Simulation summary

BaGa (R-3m); DFT (r2SCAN); formation energy: -0.48 eV/atom
SrAg26F27 (Fm-3m); DFT (r2SCAN); formation energy: -1.28 eV/atom
Mg7HgCd16S24 (Pm); r²SCANh; formation energy: -1.06 eV/atom
Ba3Te4O11 (P-1); hybrid DFT (HSE06); formation energy: -1.81 eV/atom
Ti<sub>3</sub>Cr<sub>2</sub>Ge<sub>3</sub> (titanium chromium germanide) (P6<sub>3</sub>/mcm, #193); r²SCAN+rVV10; formation energy: -0.50 eV/atom
TiTaSe (titanium tantalum selenide) (P4/nmm, #129); r²SCAN+rVV10; formation energy: -0.86 eV/atom
Mg<sub>4</sub>Al<sub>6</sub>O<sub>13</sub> (magnesium aluminum oxide) (I-43m, #217); DFT (r2SCAN); formation energy: -3.11 eV/atom
LaNbGe3 (P63/mmc); r²SCAN+rVV10; formation energy: -0.70 eV/atom
AgTe<sub>5</sub> (silver telluride) (Cmcm, #63); r²SCAN+D4; formation energy: 0.01 eV/atom
Ag<sub>16</sub>Cd<sub>8</sub>RhSi<sub>7</sub>O<sub>32</sub> (P1, #1); DFT (r2SCAN); formation energy: -1.34 eV/atom
beta-magnesium molybdate (C2/m, #12); DFT (r2SCAN); formation energy: -2.51 eV/atom [measured: formation enthalpy = -1400 kJ/mol (298 K, Kubaschewski's thermochemical tables)]
MnRuAs<sub>2</sub> (manganese ruthenium arsenide) (P2<sub>1</sub>/m, #11); DFT (r2SCAN); formation energy: -0.37 eV/atom